Calculated properties

We ran HISS on a neutral Ti monovacancy (site 5 of 5) in WTi₅C₄Si₂ (space group P3m1) (48-site supercell) and found that its density of states within about 0.4 eV of the Fermi level is 0.250 states/eV per atom.
When a neutral Pb monovacancy (site 1 of 3) in Pb₄S₃Te (space group Amm2) (32-atom supercell, elemental reference states) is calculated with PET-OMat-S (machine-learned potential), the formation energy is 1.68 eV.
We ran HSE06 on MgTi (space group P4/nmm) and found that its calculated band gap is 0.00 eV.
When the (110) Hf₂TaRu surface (space group P4/mmm) (9.1 Å thin film) is calculated with HSE06, the density of states within about 0.2 eV of the Fermi level is 0.658 states/eV per atom.
When the (11-20) KNCO surface (space group R3m) (10.4 Å thin film) is calculated with HSE06, the calculated band gap is 5.46 eV.
When a neutral Ag monovacancy in AgCuHgGeTe₄ (space group I-4) (32-atom supercell, elemental reference states) is calculated with PBEsol, the formation energy is 0.40 eV.
When vanadium incorporated on the Ta sublattice in beta-Li₃TaO₄ (space group C2/c) (1 in every 4 substituted) is calculated with HSE06, the calculated widest gap near the Fermi level is 4.343 eV and the calculated gap between filled and empty levels is 4.343 eV. In experiments on undoped Li3TaO4 (C2/c), the smallest direct gap is 4.85 eV (diffuse reflectance).
We ran PBEsol on Mg₂RhNiSb₂ (space group Ibam) and found that its formation energy is -0.44 eV/atom.
When Th2S2SeH2 (space group R-3m) is calculated with r2SCAN+D3(BJ) (remark: doubtful), the hole mass (harmonic mean over directions) is 1.134 m_e.
We ran HSE06 on HfTi₃N (space group Pmn2₁) and found that its density of states within about 0.4 eV of the Fermi level is 0.429 states/eV per atom.
We ran HSE06 on the (11-20) CaVGe₃ surface (space group P6₃/mmc) (6.1 Å thin film) and found that its density of states within about 0.2 eV of the Fermi level is 0.500 states/eV per atom.
We ran optB88-vdW on a thin (10-11)-oriented layer of Sr₄In₂Ga (roughly 14 angstroms thick, using the ordered phase's crystallographic axes, outermost strontium atoms replaced by calcium) and found that its calculated band gap is 0.00 eV.
When W substituting for Cu in Cu2HgSnTe4 (space group I-42m) (1 in 8) is calculated with rMS-RPBEl (remark: doubtful: it includes the strain energy of another functional's geometry), the substitution energy is 3.24 eV.
We ran r2SCAN-L on Sc4SeS3 (space group P63/mmc) and found that its density of states within about 0.4 eV of the Fermi level is 0.491 states/eV per atom.
When CuCrSnSe₄ (space group Imma) is calculated with r²SCAN, the volume is 22.1 Å³/atom.
When the (001) Fe₂Al₃ surface (space group I4/mmm) (14.2 Å thin film) is calculated with WC, the density of states within about 0.2 eV of the Fermi level is 0.826 states/eV per atom and the largest spin moment on one atom is 0.016 μB.
We ran r2SCAN+D3(BJ)-ATM on the (010) YAlN₂ surface (space group Pna2₁) (3.5 Å thin film) and found that its ionization energy is 3.65 eV.
When InSiO₃ (space group P-31m) is calculated with HISS, the calculated band gap is 5.15 eV.
We ran PBEsol on Co substituting for Ta (site 1 of 2) in BiTaO4 (space group P-1) (1 in 4) and found that its net spin moment of the cell is 2 μB and its largest spin moment on one atom is 0.939 μB.
When Bi substituting for P in Nb5B2P (space group Fmmm) (1 in 4) is calculated with r2SCAN+D3(BJ)-ATM+SOC, the density of states within about 0.4 eV of the Fermi level is 0.281 states/eV per atom.
We ran PBEsol+SOC on a neutral O monovacancy (site 2 of 5) in MgCrO₄ (space group C2/m) (24-site supercell) and found that its net spin moment of the cell is 1.998 μB, its largest spin moment on one atom is 1.810 μB and its largest orbital moment on one atom, in size is 0.010 μB.
We ran r²SCAN on Cr₈Ru₅ (space group R-3m) and found that its lattice constant a is 4.622 Å, its lattice constant c is 26.16 Å, its density is 9.486 g/cm³, its mean distance to the nearest neighbour is 2.424 Å and its shortest distance between two atoms is 2.276 Å.
When a neutral Xe interstitial in CaInVF6 (space group P312) (27-atom cell, from the pure elements) is calculated with PBEsol, the formation energy is 1.64 eV.
We ran HSE06 on Sb incorporated on the Sn sublattice in SiSn (space group F-43m) (1 in every 16 substituted) and found that its calculated widest gap near the Fermi level is 0.748 eV and its calculated gap between filled and empty levels is 0.000 eV.
When a neutral Se monovacancy in YAgSeTe (space group Cmm2) (32-atom supercell, elemental reference states) is calculated with optB88-vdW (remark: doubtful: it includes the strain energy of another functional's geometry), the formation energy is 2.64 eV.
We ran PBEsol on Pt incorporated on the Si sublattice in FeB-type TiSi (1 in every 16 substituted) and found that its substitution energy is 0.65 eV.
We ran PBEsol on a neutral Nb monovacancy (14-fold site) in Nb₃In (space group P4/mmm) (32-atom simulation cell, Nb-rich chemical potentials) and found that its formation energy is 3.05 eV.
When Nb incorporated on the Ti sublattice in TiMnTe₄ (space group P-3m1) (1 in every 4 substituted) is calculated with r2SCAN+rVV10, the lattice constant a is 3.808 Å, the lattice constant c is 12.95 Å, the mean distance from the doped site to its 6 nearest neighbours is 2.806 Å and the change in volume per atom is 0.039 %.
When the (110) surface of Zr4AuAg (space group P4/mmm) (6.9 Å film) is calculated with r2SCAN+D3(BJ), the density of states within about 0.2 eV of the Fermi level is 1.439 states/eV per atom.
We ran HSE06 on Sc incorporated on the Nb sublattice (next to 4 Nb and 4 Ti) in TiNb₃ (space group P4/mmm) (dopant: Sc, 4.17%) and found that its density of states within about 0.4 eV of the Fermi level is 1.063 states/eV per atom.
When a neutral La monovacancy in CaLa₂In₉ (space group P4/mmm) (24-site supercell) is calculated with r²SCAN, the density of states within about 0.4 eV of the Fermi level is 0.513 states/eV per atom.
When the (001) surface of Ba4AgGe (space group C2/c) (6.2 Å film) is calculated with HSE06 (remark: doubtful: it includes the strain energy of another functional's geometry), the surface energy is 0.22 J/m2.